Formula  Space group  Theory  Remark  Cell volume per atom [Å^3/atom]  observed
WMo  No. 65  PET-MAD-S 1.6 (machine-learned potential)  -  15.9  -
ZrPtS₄  No. 10  r2SCAN+D3(BJ)  -  20.6  -
HfSn₃Ge₂Si₂O₁₆  No. 1  PBEsol  -  17.3  -
InB₂Al₃P₆  No. 8  PBEsol  -  17.8  -
InAlO3  R32  PBE  -  10.9  -
Zn₄Te₃S  No. 215  Stillinger-Weber (force field)  -  26.1  -
TiNiSi₄  No. 166  PBEsol  -  14.5  -
BeCo  Pm-3m  PBEsol  -  8.4  volume 8.85 Å³/atom (diffraction)
MgZnSc4S8  F-43m  MACE-MPA-0 (machine-learned potential)  -  21.5  -
Co₂TiSnO₆  No. 146  rigid-ion Morse (force field)  -  11.0  -
Cu₆GaSn  No. 187  r2SCAN  -  13.1  -
TaNb₂  No. 69  PET-OMat-S (machine-learned potential)  -  18.3  -
Ni2InSb  Pmn21  PBE  -  17.2  -
MnBiFe₂O₆  No. 146  PBEsol  not the ground state  11.4  -
Cd₂HgZn₂Se₃S₂  No. 8  PET-OMAD-S (machine-learned potential)  -  24.3  -
cubic titanium carbide  -  PBE  -  10.2  volume 10.13 Å³/atom (diffraction)
Sb₄Se₃Te₃  No. 2  PBE+D3(BJ)  -  29.3  -
MnP-type platinum silicide  -  MACE-MPA-0 (machine-learned potential)  -  15.2  volume 14.79 Å³/atom (diffraction)
ZrTiLi₂  No. 74  PET-OMat-S (machine-learned potential)  -  20.3  -
In₄AlAs₄Sb  No. 82  PBE+D3(BJ)  -  28.3  -
RuNiAl2  P4/mmm  PET-OMat-S (machine-learned potential)  -  12.9  -
c-silicon  -  PBE  -  20.4  volume 20.02 Å³/atom (298 K, diffraction)
fluorite-type PtSn₂  -  PBE  -  23.4  volume 22.25 Å³/atom (diffraction)
LuScS2  P4/mmm  MACE-MPA-0 (machine-learned potential)  -  18.8  -
Ba4F4ICl3  I4mm  SevenNet-l3i5 (machine-learned potential)  -  26.2  -
PtAu  No. 123  PET-OMat-S (machine-learned potential)  -  16.7  -
Al₇GaTe₄Se₄  No. 160  PET-OMat-S+D3(BJ) (machine-learned potential)  -  27.4  -
Tl6TaNbSe8  P-43m  PET-MAD-S 1.6 (machine-learned potential)  -  31.7  -
wurtzite InP  P63mc  PBE  -  26.4  InP (F-43m): volume 25.03 Å³/atom (diffraction)
Mg₂GeSiN₄  No. 7  PBE  -  11.4  -
copper diphosphide  No. 14  MACE-MPA-0+D3(BJ) (machine-learned potential)  -  15.3  volume 16.14 Å³/atom (diffraction)
YRe₂SiB  No. 63  RPBE  -  16.4  -